Simulation summary

monoclinic wolframite-type WCuO4, +3% biaxial strain in the (010) plane, other dimensions held / r2SCAN meta-GGA (remark: not the ground state; without LO-TO splitting) / top zone-centre optical mode 898 cm-1; vs observed: unstrained WCuO4 (P-1): highest zone-centre phonon = 905.9 cm⁻¹ (single crystal, Raman scattering)